DFT results

| formula | symmetry | case | method | remark | result | experimental value |
|---|---|---|---|---|---|---|
| In4NPAs2 | P-42m | S substituting for As, 1 in 8 | DFT (LDA) | - | D(E) averaged from about 0.4 eV below to about 0.4 eV above EF 0.099 states/eV per atom | - |
| TiPt4Se10 | P-3m1 | Bi substituting for Pt (BiPt) (site 1 of 2), 1/12 substitution | rVV10 | - | ΔE_sub 1.08 eV | - |
| V6RhGa | Pm-3 | neutral Ga vacancy, 32-atom cell, from the pure elements | DFT-PBEsol | - | energy of formation 3.84 eV | - |
| (100)-oriented Ca2CdAsSb surface | Cmc2_1 | 6.6-Å-thick slab | hybrid DFT (HSE06) | - | theoretical Eg^dir 0.755 eV | - |
| zinc silicate-II | - | Re substituting for Si (ReSi), 1/4 substitution | HSE12 | - | theoretical largest energy gap near the Fermi level 3.141 eV; theoretical energy of the lowest unoccupied state relative to the highest occupied state 1.177 eV; net spin magnetic moment per cell 1 μ_B; largest single-site spin moment (m_max) 0.523 μ_B | undoped Zn2SiO4 (willemite, R-3): band gap 5.4 eV |
| (100)-oriented TaNbNi surface | Fddd | 5.0-Å-thick slab | hybrid DFT (HSE06) | - | work function 4.24 eV | - |
| strontium hafnate | Cmcm | Na substituting for Sr (NaSr) (8-fold site), 1/8 substitution | PET-OMat-S+D3(BJ) (machine-learned potential) | - | ΔE_sub 3.68 eV | - |
| Cs2Rb2AgAuP2 | C2 | - | PET-OMat-S+D3(BJ) (machine-learned potential) | - | transverse acoustic velocity vT in polycrystalline form 1.165 km s⁻¹; elastic-constant Debye temperature TD 122.6 K | - |
| chromium antimony triselenide | Pnma | Zn substituting for Cr (ZnCr), 1/8 substitution | r²SCAN+rVV10 | - | net spin magnetic moment per cell 20 μ_B; largest single-site spin moment (m_max) 3.049 μ_B | - |
| (110)-oriented Sc2CrF8 surface | C2/m | 5.1-Å-thick slab | DFT (r2SCAN) | - | largest single-site spin moment (m_max) 3.268 μ_B | - |
| K2LiScCl6 | I4/m | - | hybrid DFT (HSE06) | - | theoretical largest energy gap near the Fermi level 5.506 eV; theoretical energy of the lowest unoccupied state relative to the highest occupied state 5.506 eV | - |
| CoI3 | R-3 | 2D sheet, 2-layer slab | DFT (r2SCAN) | doubtful | me* 6.70 m_0 | - |
| Mg3Au2In | P4/mmm | - | DFT (LDA) | - | D(E) averaged from about 0.2 eV below to about 0.2 eV above EF 0.344 states/eV per atom | - |
| Ba3In2O4S2 | I4/mmm | - | SevenNet-0 (machine-learned potential) | - | G_Hill 28.04 GPa; polycrystalline Young's modulus (Hill) 74.18 GPa; elastic modulus C11 124.1 GPa; elastic modulus C12 90.15 GPa; elastic modulus C13 31.02 GPa; elastic modulus C33 99.63 GPa | - |
| (11-20)-oriented anti-CdCl2-type caesium oxide surface | R-3m | 6.2-Å-thick slab | DFT (r2SCAN) | - | ionization potential 2.31 eV | - |
| Sr3IrO6 | P2_1/c | - | hybrid DFT (HSE06) | not the ground state | theoretical largest energy gap near the Fermi level 1.683 eV; theoretical energy of the lowest unoccupied state relative to the highest occupied state 1.683 eV; largest single-site spin moment (m_max) 1.475 μ_B | - |
| (010)-oriented MgHg2Te3 surface | Imm2 | 6.9-Å-thick slab | HLE16 | - | electron affinity (EA) 5.02 eV | - |
| Zr3Ti3GaSb2 | P-62m | Pb substituting for Sb (PbSb), 1/6 substitution | r²SCAN+SOC | - | D(E) averaged from about 0.4 eV below to about 0.4 eV above EF 0.576 states/eV per atom | - |
| ZrIBr2 | Cmcm | - | vdW-DF2 | - | heat of formation -1.64 eV atom⁻¹ | - |
| Ca3SiO | Imma | - | HISS | - | theoretical largest energy gap near the Fermi level 0.764 eV; theoretical energy of the lowest unoccupied state relative to the highest occupied state 0.764 eV | band gap 0.87 eV (powder, diffuse reflectance) |
| (111)-oriented Sr2RuH6 surface | Fm-3m | 13.0-Å-thick slab | r²SCAN+SOC | - | E_surf 0.54 J/m2 | - |
| LaScNi10 | Pmmm | neutral B interstitial, 24-atom cell, from the pure elements | DFT (r2SCAN) | - | energy of formation 0.58 eV | - |
| SrAuBiSe3 | P21/m | neutral Se vacancy (next to 2 Au), 24-atom cell | hybrid DFT (HSE06) | - | theoretical largest energy gap near the Fermi level 1.049 eV; theoretical energy of the lowest unoccupied state relative to the highest occupied state 1.049 eV | - |
| (010)-oriented La2AgF8 surface | C2/m | 5.6-Å-thick slab | DFT (r2SCAN) | - | theoretical bandgap energy 0.00 eV | - |